DFT (r2SCAN) run on Ca₃MgIn [Cmcm, #63] finished: Ca 3d PDOS at E_F (states/eV/Ca atom) = 0.51, In 5s PDOS at E_F (states/eV/In atom) = 0.014, In 5p PDOS at E_F (states/eV/In atom) = 0.64
r2SCAN+U+rVV10 run on Cs₂WBr₄F₂ [C2/m, #12] finished: mean atomic volume = 30 Å3/atom
DFT (r2SCAN) run on CaYRu4 [F-43m] finished: ⟨V_Bader⟩(Ca) = 12.2 Å^3, ⟨V_Bader⟩(Y) = 14.8 Å^3, ⟨V_Bader⟩(Ru) = 20.1 Å^3
DFT (r2SCAN) run on Hf₂TaCo [P4/mmm, #123] finished: Re(ε) at 633 nm = -6.1, ε″(633 nm) = 24
hybrid DFT (HSE06) run on SrGeV₂O₈ [C2/c, #15] finished: theoretical VBM–CBM gap = 4.7 eV
r2SCAN shifted to the HSE06 gap run on Cd₅OS₄ [I-4m2, #119] finished: long-wavelength limit of the optical refractive index n_∞ = 2.32, high-frequency dielectric constant = 5.37, RI at 589 nm = 2.53, Δn (long-wavelength limit) = 0.034, birefringence Δn at 589 nm = 0.085, direct optical absorption onset E_onset at 1 μm⁻¹ = 1.76 eV
DFT (r2SCAN) run on ZnSiAs₂ [R3m, #160] finished: solar-weighted absorptance of an optically thick sample = 68 %, visible light transmittance of a 10 nm film = 53 %, hyperbolic bandwidth = 0.00 eV, average imaginary part of the interband relative permittivity (800–2500 nm) = 3.7
r2SCAN+rVV10 run on PSI [P2₁2₁2₁, #19] finished: ΔE_f = -0.1 eV/atom
DFT (r2SCAN) run on Sc11Os4 [Fm-3m] finished: mean atomic volume = 20 Å3/atom; vs experiment: volume = 19.80 Å³/atom (diffraction)
DFT (r2SCAN) run on Ca₂ScAg₂ [P4/mbm, #127] finished: ⟨V_Bader⟩(Ca) = 15.6 Å^3, ⟨V_Bader⟩(Sc) = 24.9 Å^3, ⟨V_Bader⟩(Ag) = 37.2 Å^3
DFT (r2SCAN) run on Na₃BS₃ [C2/c, #15] finished: electron DOS mass m_de = 2.9 m_0, electron effective density of states (Nc) at 300 K = 1.3e+20 cm⁻³, energy of the next conduction band above the lowest one = 0.28 eV, m_h* = 2.3 m_0, hole density-of-states effective mass = 5.4 m_0, valence band effective density of states N_v at 300 K = 3.1e+20 cm⁻³
DFT (r2SCAN) run on Cd₃SiO₅ [P4/nmm, #129] finished: number of electrons in occupied 4d states per Cd atom = 10, occupied Cd 4d band center relative to the valence band maximum = -6.45 eV, number of electrons in occupied 3p states per Si atom = 0.9, occupied Si 3p band center relative to the valence band maximum = -4.37 eV, number of electrons in occupied 2p states per O atom = 5.3, occupied O 2p band center relative to the valence band maximum = -2.61 eV
DFT (r2SCAN) run on Ba2EuRuO6 [C2/m] finished: highest spin moment in any atom-centred sphere = 5.91 μ_B
r2SCAN shifted to the HSE06 gap run on Rb3YTa2O8 [P-3m1] finished: long-wavelength limit of the optical refractive index n_∞ = 1.75, high-frequency dielectric constant = 3.06, RI at 589 nm = 1.77, Δn (long-wavelength limit) = 0.052, birefringence Δn at 589 nm = 0.055, reciprocal dispersive power = 45
DFT (r2SCAN) run on Sr₂NiPt₂ [Immm, #71] finished: Re(ε) at 633 nm = 0.19, ε″(633 nm) = 14
DFT (r2SCAN) run on Ca₆PdZn₅ [Cmmm, #65] finished: unscreened plasma frequency = 5.18 eV, √⟨v_F²⟩ = 6.09 ×10⁵ m/s, ρλ = 12.1 ×10⁻¹⁶ Ω m², min. plasma freq. = 4.90 eV, ω_p,max = 5.35 eV, ρλ product along the best axis = 11.2 ×10⁻¹⁶ Ω m²
DFT (r2SCAN) run on Sc₅Co₂Au [I4/mcm, #140] finished: unscreened Drude plasma energy = 1.76 eV, minimum unscreened plasma energy over polarizations = 1.56 eV, lowest bulk plasmon energy = 12.67 eV, plasmonic quality factor −ε_1/ε_2 at 633 nm = 0.16, solar-weighted absorptance of an optically thick sample = 40 %, visible light transmittance of a 10 nm film = 25 %
r2SCAN+rVV10 run on CsTbS₂ [P6₃/mmc, #194] finished: conduction-band effective mass = 0.50 m_0
DFT (r2SCAN) run on B2 YAg finished: unscreened plasma frequency = 5.14 eV, √⟨v_F²⟩ = 6.58 ×10⁵ m/s, ρλ = 12.5 ×10⁻¹⁶ Ω m²
r2SCAN+rVV10 shifted to the HSE06 gap run on TlPbDyCl₆ [P-31c, #163] finished: long-wavelength limit of the optical refractive index n_∞ = 1.87, high-frequency dielectric constant = 3.48, RI at 589 nm = 1.92, Δn (long-wavelength limit) = 0.051, birefringence Δn at 589 nm = 0.056, reciprocal dispersive power = 25
r2SCAN+rVV10 run on CaIn₂Bi [I-4m2, #119] finished: EFG V_zz (Ca) = -0.25 ×10²¹ V/m², electric field gradient asymmetry η at the calcium nucleus = 0.00, abs(C_Q) for Ca = 0.246 MHz, highest pure quadrupole resonance frequency of calcium = 0.053 MHz, EFG V_zz (Bi) = -10.9 ×10²¹ V/m², electric field gradient asymmetry η at the bismuth nucleus = 0.00
GW (G₀W₀@r2SCAN) run on KOsF₆ [R-3, #148] finished: theoretical E_g (direct) = 5.60 eV, quasiparticle weight at the valence band maximum = 0.80, quasiparticle renormalization factor Z at the CBM = 0.81
r2SCAN+rVV10 run on As₂O₂Cl₆ [P2₁/c, #14] finished: elastic tensor component C11 = 27.5 GPa, elastic tensor component C12 = 4.9 GPa, elastic tensor component C13 = 5.7 GPa, elastic tensor component C22 = 17.0 GPa, elastic tensor component C23 = 8.2 GPa, elastic tensor component C33 = 21.7 GPa
DFT (r2SCAN) run on HfTaMo [Amm2] finished: unscreened Drude plasma energy = 3.70 eV, minimum unscreened plasma energy over polarizations = 1.93 eV, lowest bulk plasmon energy = 21.11 eV, solar-weighted absorptance of an optically thick sample = 37 %, visible light transmittance of a 10 nm film = 14 %, hyperbolic bandwidth = 0.00 eV